Task: estimate the r²SCAN result for AlCuS$_2$ [R$\bar{3}$m].
Answer: atomic volume 18.5 A^3/atom
When AlCuS2 (I-42d) is measured, the volume is 18.57 Å³/atom (diffraction).

Q: What does GGA-PBEsol give for monoclinic Ga$_2$S$_3$?
A: The lowest zone-center optical phonon frequency (negative if imaginary) is 67.88 cm-1, the average ε$_∞$ is 6.292 and the directionally averaged long-wavelength refractive index is 2.508.
Experiment gives Ga2S3 (γ, F-43m) an electronic permittivity of 5.8 (298 K, infrared reflectivity).

Task: estimate the GFN1-xTB (tight binding) result for WC-type ZrS [P-6m2] (+1% biaxial strain in the (10-10) plane).
Answer: atomic volume 20.1 A^3/atom
When unstrained ZrS (P4/nmm) is measured, the volume is 19.88 Å³/atom (diffraction).

Task: estimate the PET-OMAD-S (machine-learned potential) result for Hf3ZrCN3 [Pm-3m].
Answer: G$_{Hill}$ 160.4 GPa, aggregate Young's modulus Y (VRH) 396.4 GPa, elastic tensor component C$_{11}$ 553.5 GPa, elastic tensor component C$_{12}$ 98.25 GPa, elastic tensor component C$_{44}$ 126.5 GPa and polycrystalline Poisson's ratio ν (Hill average) 0.236

Task: estimate the GGA-PBEsol result for Zn$_2$Mg$_3$O$_5$ [I4/mmm].
Answer: atomic volume 9.5 A^3/atom

Task: estimate the HISS result for Zn$_2$SnCdTe$_4$ [C2/m].
Answer: calculated band gap E$_g$ 0.00 eV

Task: estimate the HSE06 result for ZrSrO$_3$ [C2/m].
Answer: calculated minimum direct energy gap 5.353 eV

Q: What does TM give for NbZr$_2$Sb [Ama2]?
A: The calculated band gap E$_g$ is 0.00 eV.

Q: What does r²SCAN give for Pd$_2$VNb [P4/mmm] (remark: without LO-TO splitting)?
A: The maximum zone-center phonon frequency (no LO-TO splitting) is 241 cm-1.

Task: estimate the PBE0-1/3 result for beta-GaS [P63/mmc] (+2.25% shear strain between [1-100] and [11-20]).
Answer: calculated minimum direct energy gap 4.077 eV
In experiments on unstrained GaS (P63/mmc), the smallest direct gap is 2.79 eV (powder, diffuse reflectance).

Q: What does optB86b-vdW give for Cu3Rh [Immm]?
A: The density of states N(E) averaged over approximately E$_F$ ± 0.4 eV is 0.847 states/eV per atom.

Task: estimate the HISS result for NaKSbH [P3m1].
Answer: conduction-band effective mass 0.28 m0

Task: estimate the GGA-PBEsol result for Pd$_2$ZrLuSb$_2$ [P$\bar{3}$m1].
Answer: calculated band gap E$_g$ 0.00 eV

Task: estimate the GGA-PBEsol result for CaSnN₂ [I4̄2d, tetragonal] (remark: doubtful: the cell is unstable against strain in DFT).
Answer: elastic tensor component C$_{11}$ 238.6 GPa, elastic tensor component C$_{12}$ 69.01 GPa, elastic tensor component C$_{13}$ 80.83 GPa, elastic tensor component C$_{33}$ 68.29 GPa and elastic tensor component C$_{44}$ 58.30 GPa

Task: estimate the PET-OMat-S (machine-learned potential) result for HgCd$_4$S$_5$ [I$\bar{4}$m2].
Answer: E$_{form}$ -0.54 eV atom⁻¹

Q: What does r²SCAN give for MgZrNi2 [Fm-3m] (+1.5% shear strain between [001] and [110])?
A: The mean NN distance is 2.668 Å, the distance from nickel to the closest atom in its first coordination shell is 2.667 Å and the d$_{max}$ from Ni to its first coordination shell is 2.709 Å.

Q: What does rVV10 give for ZrSc$_2$N$_2$ [R$\bar{3}$m]?
A: The density of states N(E) averaged over approximately E$_F$ ± 0.2 eV is 0.529 states/eV per atom, the G$_{Hill}$ is 42.08 GPa, the aggregate Young's modulus Y (VRH) is 114.2 GPa, the elastic tensor component C$_{11}$ is 299.3 GPa, the elastic tensor component C$_{12}$ is 74.39 GPa and the elastic tensor component C$_{13}$ is 52.90 GPa.

Task: estimate the DD-RSH-CAM result for TiMgF$_6$ [C2/m].
Answer: calculated minimum direct energy gap 11.77 eV

Q: What does HSE06 give for Ta2W [I4/mmm]?
A: The calculated band gap E$_g$ is 0.00 eV.

Task: estimate the PET-OMAD-S (machine-learned potential) result for Ta$_2$Si [I4/mcm] ((001) biaxial strain, ε = -3%).
Answer: atomic volume 15.4 A^3/atom

Q: What does r²SCANh give for Li4BaP2 [R-3m]?
A: The calculated minimum direct energy gap is 2.254 eV.

Task: estimate the r²SCAN+D3(BJ) result for HfVSe2Te2 [P-3m1] (remark: without LO-TO splitting).
Answer: maximum zone-center phonon frequency (no LO-TO splitting) 247 cm-1

Q: What does GGA-PBEsol give for ZnCd$_3$Mg$_2$Se$_6$ [C222] (remark: without LO-TO splitting)?
A: The maximum zone-center phonon frequency (no LO-TO splitting) is 293 cm-1.

Task: estimate the SCAN0 result for Bi$_2$Mg$_2$Ca [P$\bar{3}$m1] ((0001) in-plane biaxial strain of +1.5%, no out-of-plane cell relaxation).
Answer: calculated band gap E$_g$ 1.50 eV